DFT results

Crystal	Symmetry	Theory	Result	expt.
K2SbAs3Te2	P1	r2SCAN+rVV10	atomic volume 32.8 Å³/atom	-
SrIr$_{2}$S$_{4}$	Fd$\bar{3}$m	r²SCAN	E$_{f}$ -0.86 eV atom⁻¹	-
Tb$_{2}$CuGe$_{4}$O$_{12}$	P$\bar{1}$	GGA-PBE	atomic volume 13.8 Å³/atom	volume 13.33 Å³/atom (diffraction)
CsMnS2	I-42d	r2SCAN+rVV10	maximum local magnetic moment 3.62 μ_B; magnetization 0.41 T; unsigned degree of spin polarisation at E$_{F}$ 100 %; energetic preference for ferromagnetism over the lowest-lying alternative ordering 8 meV per magnetic atom	-
Ba2SrCl6	Immm	r²SCAN	ε$_{elec}$ from r2SCAN 2.80	-
CaMgNiH$_{4}$	P2$_{1}$3	r²SCAN	atomic volume 10.7 Å³/atom	-
Li$_{3}$MnN$_{2}$	Pn$\bar{3}$m	r²SCAN	atomic volume 9.0 Å³/atom	-
K$_{3}$ReN$_{3}$	Cmcm	r²SCAN	E$_{f}$ -0.38 eV atom⁻¹	-
GdCu$_{3}$	Cmcm	GGA-PBE	bulk modulus B 89 GPa	-
aluminum orthoborate	P2$_{1}$/c	r²SCAN	calculated density 3.69 g/cc; decomposition energy (negative if stable) 41 meV/atom; cohesive energy per atom 6.58 eV atom⁻¹	-
Li$_{2}$MgGeSe$_{4}$	I$\bar{4}$	HSEsol	calculated band gap 3.03 eV	-
Al$_{2}$O$_{2}$ClF	P2$_{1}$	r2SCAN+rVV10	bulk modulus B 19 GPa	-